Formula, Symmetry, measured, Theory, Remark, Volume [Å³ per atom]
Rb2PtI6, Fm-3m, volume = 39.20 Å³/atom (diffraction), r2SCAN, -, 40.9
MoAlB MAB phase, Cmcm, volume = 11.61 Å³/atom (diffraction), PET-OMat-S (machine-learned potential), -, 11.7
ZrTiSi2, "Pmn21, no. 31", -, PET-MAD-S 1.6 (machine-learned potential), -, 16.3
A15 tungsten, -, volume = 16.42 Å³/atom (diffraction), PBEsol, -, 15.9
VRuO4, "P21/c, no. 14", -, LDA, -, 8.9
titanium dioxide, "Pnma, no. 62", TiO2 (P42/mnm): volume = 10.41 Å³/atom (diffraction), Buckingham (force field), doubtful: it relaxed to a cell whose proportions differ from the given one's by over 8%, 17.1
Hf4CN2, I4/mmm, -, LDA, -, 13.0
LaLuAl2O6, "R3, no. 146", -, SevenNet-l3i5 (machine-learned potential), -, 10.8
ZrAs2, Pnma, volume = 18.87 Å³/atom (diffraction), PET-OMat-S (machine-learned potential), -, 19.3
Co3Ni2, "C2/m, no. 12", -, PET-OMat-S (machine-learned potential), -, 10.8
Ti2ZnSi, "Pmmm, no. 47", -, PBE, -, 14.9
AlGa3N4, "P-43m, no. 215", -, r2SCAN, -, 11.2
ZnCdSn2O6, "Cm, no. 8", -, MACE-MPA-0 (machine-learned potential), -, 13.6
MoGeO4, Cmmm, -, PBE, not the ground state, 10.6
SnPb2SiO8, "P2, no. 3", -, SevenNet-l3i5 (machine-learned potential), -, 12.2
gamma-titanium aluminide, -, -, PET-MAD-S 1.6 (machine-learned potential), -, 16.1
NaCl-type gallium phosphide, -, GaP (F-43m): volume = 20.24 Å³/atom (diffraction), PBE, -, 17.2
mercury indium selenide, "C2, no. 5", HgIn2Se4 (I-4): volume = 28.00 Å³/atom (diffraction), r2SCAN, -, 29.5
bismuth arsenide, "R3m, no. 160", -, PBE, -, 29.2
Ga5Sb2P2As, "P1, no. 1", -, PET-OMat-S+D3(BJ) (machine-learned potential), -, 23.8
SnGeSb2Te5, Cm, -, PBEsol, -, 31.1
hcp copper, -, Cu (Fm-3m): volume = 11.81 Å³/atom (diffraction), MEAM (force field), -, 11.8
GeSnSi2O8, "Immm, no. 71", -, LDA, -, 9.1
NbTaV2O8, Pm, -, SevenNet-0 (machine-learned potential), -, 11.7
Sc2InAlN4, "Pmmm, no. 47", -, PBE, -, 11.2
2H-barium manganite, "P63/mmc, no. 194", volume = 13.54 Å³/atom (diffraction), MACE-MPA-0+D3(BJ) (machine-learned potential), not the ground state, 14.1
MoWO4Cl4, "Pm, no. 6", -, rev-vdW-DF2, -, 23.8
Ag2CuSn, P21/m, -, PET-OMAD-S (machine-learned potential), -, 16.7
YTh3P8, "Pm, no. 6", -, PBEsol, -, 20.4
WMoN2, "Pnnm, no. 58", -, LDA, -, 9.7
CsBiO3, "Pm-3m, no. 221", -, PBEsol, -, 16.3
CrAu4, "I4/m, no. 87", -, CHGNet 0.3.0 (machine-learned potential), -, 17.5